First-principles data

| Compound | Symmetry | Case | Method | Result | lab value |
|---|---|---|---|---|---|
| cubic double perovskite Ba$_2$YNbO$_6$ | - | +0.5% biaxial strain in the (111) plane | HSE06@PBE | computed band-gap energy 4.77 eV | unstrained Ba2YNbO6 (Fm-3m): band gap 3.8 eV (powder, diffuse reflectance) |
| ordered Ga$_{0.75}$In$_{0.25}$As | P3m1 | - | GFN1-xTB (tight binding) | atomic volume 24.3 Å³ per atom | - |
| C1 Ge1 | P3m1 | -4.5% biaxial strain in the (0001) plane | DFT-PBEsol | energy relative to the unstrained structure 81.85 meV atom⁻¹; ⟨σ$_∥$⟩ (tension positive) -26.68 GPa | - |
| Fe2CoNi | P2/m | - | DFT-PBEsol | shortest Ni–neighbor distance in the first coordination shell 2.410 Å; distance from nickel to the furthest atom in its first coordination sphere 2.433 Å | - |